Calculated properties

TaRhIrAl intermetallic (space group Pmmm) was studied in MACE-MPA-0 (machine-learned potential), where its atomic volume equals 15.0 Å³/atom.
Within PBEsol, Sn2HfGeO8 (space group Immm) is found to have an atomic volume of 11.6 Å³/atom.
LaYInAl intermetallic (space group Imm2) was studied in PBEsol, where its atomic volume equals 26.1 Å³/atom.
Within PBEsol, Pt2CuZn (space group Pmmm) is found to have an atomic volume of 13.6 Å³/atom.
Within rVV10, the zirconium niobium tantalum sulfide ZrNb2TaS8 (space group P3m1) is found to have an atomic volume of 20.8 Å³/atom.
As measured, TiIr (P4/mmm) has a volume of 15.21 Å³/atom (diffraction). TiIr intermetallic (space group Cmcm) was studied in HSE06, where its atomic volume equals 14.7 Å³/atom.
Ba3LaC4 (space group I4/mmm) was studied in PBEsol, where its atomic volume equals 22.2 Å³/atom.
Experimentally, AgInS2 (R-3m) has a volume of 19.76 Å³/atom (diffraction). AgInS2 (space group P-4m2) was studied in PBEsol, where its atomic volume equals 23.8 Å³/atom.
Within r2SCAN, GaAl3N4 (space group P3m1) (at 15 GPa) is found to have an atomic volume of 10.0 Å³/atom.
Sn2GePb5 (space group Cmm2) was studied in AM05, where its atomic volume equals 37.5 Å³/atom.
Within r²SCAN+D3(BJ), Pt2PdCu3 (space group P4/mmm) is found to have an atomic volume of 13.1 Å³/atom.
the tantalum niobium carbide TaNb2C3 (space group P-6m2) was studied in SevenNet-l3i5 (machine-learned potential), where its atomic volume equals 11.7 Å³/atom.